- Sn₂GeSiO₈ (No. 6): GW (G₀W₀@PBE) calculated minimum direct band gap 2.820 eV
- ordered Cd₀.₅Zn₀.₅O (No. 8), started as Cm (form 1): DFT-HSE06 calculated minimum direct band gap 1.550 eV
- Se (No. 152), +1.5% biaxial strain in the (0001) plane: PBE+D3(BJ) calculated minimum direct band gap 0.655 eV [measured: unstrained Se (P3221): smallest direct gap = 1.95 eV (at an unstated temperature)]
- Ag2PbSbI (P3m1), on the lattice of Ag2PbAsI: HSE06@PBE calculated minimum direct band gap 1.194 eV
- NaSbTe₂ (No. 166), +2.4% uniaxial strain along [0001]: DFT (LDA) calculated minimum direct band gap 1.068 eV [measured: unstrained NaSbTe2 (alloy, Fm-3m): band gap = 0.47 eV]
- CuGaS₂ (No. 122), on the lattice of CuGaSe2: DFT-PBEsol (remark: doubtful: the gap is so narrow that the bands may be crossed or inverted) calculated minimum direct band gap 0.046 eV [measured: unstrained CuGaS2 (I-42d): band gap = 2.33 eV]
- W₂Mo₂S₇Se (No. 6): DFT-PBE calculated minimum direct band gap 1.404 eV
- Bi₂O₂Se (No. 139), -4.5% uniaxial strain along [001]: HSE06@PBE calculated minimum direct band gap 1.958 eV
- WMo₂S₆, isolated sheet, +1.6% biaxial strain in its plane: rev-vdW-DF2 calculated minimum direct band gap 1.614 eV
- Al2SeS (P-3m1): PBE0@PBE calculated minimum direct band gap 3.790 eV
- ordered Ge₀.₁Si₀.₉ (No. 8), at 6 GPa: HSE06@PBE calculated minimum direct band gap 1.450 eV
- HfZrGe2O8 (P2), -1% biaxial strain in the (100) plane: DFT-PBE calculated minimum direct band gap 3.085 eV
- CuAu-I ordered In₀.₅Ga₀.₅As, -1.5% biaxial strain in the (001) plane: DFT-HSE06 calculated minimum direct band gap 0.449 eV [measured: In0.5Ga0.5As (alloy, F-43m): band gap = 0.72 eV (polycrystal, 300 K, direct, n = 5e16 to 2.5e18 cm-3, photoconductivity)]
- AgCuCl₂ (No. 156): GFN1-xTB (tight binding) calculated minimum direct band gap 1.690 eV
- MoSeTe (No. 187), +2.4% biaxial strain in the (0001) plane: HSE03 calculated minimum direct band gap 0.540 eV
- BPO4 (I-4), at 15 GPa: PBE0 calculated minimum direct band gap 11.29 eV
- HfSnO₄ (No. 115): DFT-PBEsol calculated minimum direct band gap 2.029 eV
- ZrSi₂O₆ (No. 5): HSE06@PBE calculated minimum direct band gap 7.218 eV
- galena (PbS) (Fm-3m): optB86b-vdW calculated minimum direct band gap 0.398 eV [measured: smallest direct gap = 0.41 eV (rocksalt, 300 K, direct)]
- HfZrS₂Se₂, isolated sheet, -0.75% biaxial strain in its plane: DFT-PBE calculated minimum direct band gap 0.671 eV
- Ta2O5 (Pmm2), +3% biaxial strain in the (001) plane: HSE06@PBE calculated minimum direct band gap 4.168 eV [measured: unstrained Ta2O5 (Amm2): band gap = 4.0 eV (powder, diffuse reflectance)]
- InBN2 (R3m): DFT-PBE calculated minimum direct band gap 0.781 eV
- 14H-SiC, -3% biaxial strain in the (10-10) plane: GFN1-xTB (tight binding) calculated minimum direct band gap 2.807 eV [measured: unstrained SiC (3C, F-43m): smallest direct gap = 6.0 eV (298 K)]
- NaAuO₂ (No. 12): DFT-r2SCAN calculated minimum direct band gap 1.834 eV